Simulation summary

[PBE] Cs₂Al₂S₃O (R3̄m) (remark: doubtful: the cell and its end members may not have kept one structure): energy relative to the composition-weighted average of CsAlO₂ and CsAlS₂ in their Fd3̄m forms = -54.62 meV per atom
[MACE-MPA-0 (machine-learned potential)] (112̄0) Li₂TaSbO₆ surface (R3̄), film thickness 5.2 Å: surface energy per unit area = 0.9 J m⁻²
[LDA] 2H-WS₂, nanosheet, 2-layer: electron affinity = 4.2 eV [measured: WS2 (R3m): electron affinity 3.62 eV (film, 1 layer, inverse photoemission with UPS)]
[PBEsol] TiSSe (P3m1), nanosheet, 5-layer (remark: doubtful): WF = 5.5 eV